With r2SCAN meta-GGA, we obtain for wurtzite-stannite Cu2ZnSiSe4 (+2% biaxial strain in the (010) plane, other dimensions held) a calculated electronic band gap of 0.74 eV. Experiment gives Cu2ZnSiSe4 (Pmn21) a band gap of 2.35 eV (roughly, a direct gap, at room temperature, by electrolyte electroreflectance, on a single crystal).